First-principles data

At the r2SCAN+U level, the cesium cobalt oxide CsCoO2 (No. 5) shows a V/N of 19 A^3/atom.

According to HSE, TeO3 (No. 182) has a calculated bandgap energy of 2.0 eV. Experiment gives TeO3 (R-3c) an optical gap of 3.1 eV (at an unstated temperature, by diffuse reflectance).

According to r2SCAN+U, CrBrCl (No. 15) has a V/N of 26 A^3/atom.

At the r2SCAN+U+rVV10 level, the vanadium tungsten chloride VWCl6 (No. 162) shows a calculated smallest direct band-gap energy Eg,dir of 1.04 eV.

At the HSE level, the potassium silver mercury iodide KAgHgI4 (No. 82) shows a calculated bandgap energy of 2.7 eV.

According to DD-RSH-CAM, perovskite KMgH3 has a calculated DD-RSH-CAM Eg(min. direct) − Eg(fundamental) of 2.39 eV.

At the r²SCAN level, the zirconium antimonide ZrSb (No. 63) shows a highest magnetic moment on any atom of 0.08 μB, a saturation magnetisation μ_0M_s of 0.03 T, an abs((N_↑ − N_↓)/(N_↑ + N_↓)) at EF of 28 % and an energy of the lowest non-ferromagnetic order relative to the ferromagnetic state of 2 meV per magnetic atom.

At the r2SCAN+rVV10, harmonic level, Li2NbSe2Br (No. 194) shows a lowest zone-center optical phonon frequency from r2SCAN (imaginary modes shown as negative) of 34 cm-1, a highest Γ-point phonon frequency without LO-TO splitting (r2SCAN) of 413 cm-1, a lowest cell-doubling phonon frequency (r2SCAN, negative if imaginary) of 21 cm-1, a max. imag. phonon freq. (r2SCAN, listed as negative, 0 if none) of 0 cm-1, a highest phonon frequency calculated with r2SCAN of 413 cm-1 and a mean phonon wavenumber at the r²SCAN level of 199 cm-1.

At the r²SCAN level, the hafnium zirconium antimonide HfZr4Sb4 (No. 162) shows a net magnetization of 0.0 μB per atom.

At the r2SCAN+rVV10 level, half-Heusler TiPtSn (No. 216) shows a formation energy from the elements of -0.9 eV/atom.

At the r2SCAN+rVV10 level, the potassium rhodium phosphide KRh2P2 (No. 139) shows a formation energy from the elements of -0.8 eV/atom.

According to r2SCAN+rVV10, the silver mercury oxide Ag2HgO2 (No. 92) has a calculated smallest direct band-gap energy Eg,dir of 0.69 eV.

According to r²SCAN, alpha-BaZn2As2 (Pnma) has a formation energy from the elements of -0.8 eV/atom.

At the r2SCAN+U level, Li10Fe9O19 (C2/m) shows a calculated bandgap energy of 0.5 eV.

According to r2SCAN+U, the chromium vanadium oxide CrVO3 (No. 155) has a formation energy from the elements of -2.4 eV/atom.

At the r2SCAN+rVV10 level, the mercury manganese fluoride HgMnF6 (No. 148) shows a net magnetization of 0.4 μB per atom.